First-principles data

Task: estimate the PBE+D3(BJ) result for hexagonal MoSSe in P-6m2 (-0.8% (0001) biaxial strain).
Answer: minimum optical phonon frequency ω_min at the Γ point (imaginary modes negative) 34.81 1/cm

In the lab, InTe (I4/mcm) shows a formation enthalpy of -17.2 kcal/mol (298 K).
Q: What does PBE+D3(BJ) give for InTe in P-6m2?
A: The enthalpy of formation is -0.27 eV per atom.

Q: What does LDA give for rhombohedral Be4CdS5 in R3m?
A: The calculated band gap is 1.76 eV.

Experiment gives TiN (Fm-3m) a bulk modulus of 318 GPa (rock-salt).
Task: estimate the r2SCAN result for rock salt titanium nitride.
Answer: B0 295 GPa

Task: estimate the PBE result for Mo3ReS8 in Imm2 (+3.6% shear strain between [001] and [010]).
Answer: near-Fermi-level density of states (DOS, window half-width ≈ 0.4 eV) 0.238 states/eV per atom

Task: estimate the rev-vdW-DF2 result for AuO2 in Fmmm (+1.5% biaxial strain in the (001) plane).
Answer: near-Fermi-level density of states (DOS, window half-width ≈ 0.2 eV) 0.816 states/eV per atom, avg. Fermi velocity vF 2.371 10⁵ m/s, E_strained − E_unstrained 3.528 meV per atom and half-trace of the in-plane stress tensor (compression negative) 2.450 GPa

Measurements on BaSnO3 (Pm-3m) find a volume of 13.87 Å³/atom (diffraction).
Task: estimate the PBE result for cubic barium stannate.
Answer: average volume per atom 14.7 Å3/atom

Task: estimate the r2SCAN result for monoclinic Cr2Bi2SrO7 in C2.
Answer: highest spin magnetic moment among all atomic sites 2.800 μB

Task: estimate the PET-OMAD-S+D3(BJ) (machine-learned potential) result for trigonal SrGeMoO6 in P312 (-1.5% (11-20) biaxial strain).
Answer: E_strained − E_unstrained 2.676 meV per atom and half-trace of the in-plane stress tensor (compression negative) -2.158 GPa

Task: estimate the MACE-MPA-0 (machine-learned potential) result for C36 Co2Nb in P63/mmc (+1.6% [1-100] uniaxial strain).
Answer: E_strained − E_unstrained 1.942 meV per atom and σ_uniaxial (tensile > 0) 3.063 GPa

Q: What does AIREBO (force field) give for cubic diamond (carbon) (-1% (111) biaxial strain)?
A: The E_strained − E_unstrained is 5.118 meV per atom and the half-trace of the in-plane stress tensor (compression negative) is -14.98 GPa.

Task: estimate the PBE result for hexagonal BiPb2 in P6/mmm (remark: doubtful).
Answer: near-Fermi-level density of states (DOS, window half-width ≈ 0.2 eV) 0.708 states/eV per atom and avg. Fermi velocity vF 9.082 10⁵ m/s

When GeO2 (P3221) is measured, the C33 is 118 GPa (single crystal, Brillouin scattering) and the C44 is 37 GPa (single crystal, Brillouin scattering).
Q: What does PBEsol give for α-quartz GeO2 in P3221?
A: The C33 is 103.2 GPa and the C44 is 31.66 GPa.

Task: estimate the LDA result for HgSiNP in P-6m2.
Answer: calculated band gap 0.00 eV

Task: estimate the PBEsol result for monoclinic InSc4N5 in C2/m (+1% [100] uniaxial strain).
Answer: E_strained − E_unstrained 1.233 meV per atom and σ_uniaxial (tensile > 0) 3.610 GPa

Q: What does PBE give for KRbAl2Ge2O8 in P3 (+1% biaxial strain in the (0001) plane)?
A: The E_strained − E_unstrained is 0.885 meV per atom and the half-trace of the in-plane stress tensor (compression negative) is 1.015 GPa.

Task: estimate the PBEsol result for cubic Hg3CdTe4 in P-43m.
Answer: average volume per atom 34.4 Å3/atom

Task: estimate the LDA result for CsSnF3 in Pm-3m.
Answer: calculated lowest direct band-gap energy E_dir 1.015 eV

Q: What does r2SCAN+rVV10 give for Ge2SbInTe5 in P3m1 (P3m1 order with 30% unlike pairs)?
A: The enthalpy of formation is -0.15 eV per atom.

Q: What does PET-OMat-S (machine-learned potential) give for trigonal VTiBa2S6 in P-3m1 (+1.5% (0001) biaxial strain)?
A: The average volume per atom is 23.3 Å3/atom.

Task: estimate the LDA result for monoclinic V3MoSe8 in C2/m.
Answer: net magnetization 0.24 μB per atom

When unstrained CdAs2 (tetragonal, I4122) is measured, the band gap is 1.0 eV.
Q: What does PBEsol give for tetragonal CdAs2 (cadmium diarsenide) in I4122 (+2% (001) biaxial strain) (remark: doubtful: the gap is so narrow that the bands may be crossed or inverted)?
A: The calculated band gap is 0.14 eV.

Task: estimate the PBEsol result for tetragonal CdPbCs2Cl6 in P4/mmm (+0.5% (001) biaxial strain).
Answer: average volume per atom 32.3 Å3/atom

Task: estimate the PBEsol result for PtPd2NiSi4 in Pm (+2% uniaxial strain along [100], other dimensions held).
Answer: near-Fermi-level density of states (DOS, window half-width ≈ 0.2 eV) 0.285 states/eV per atom, E_strained − E_unstrained 4.690 meV per atom and σ_uniaxial (tensile > 0) 5.096 GPa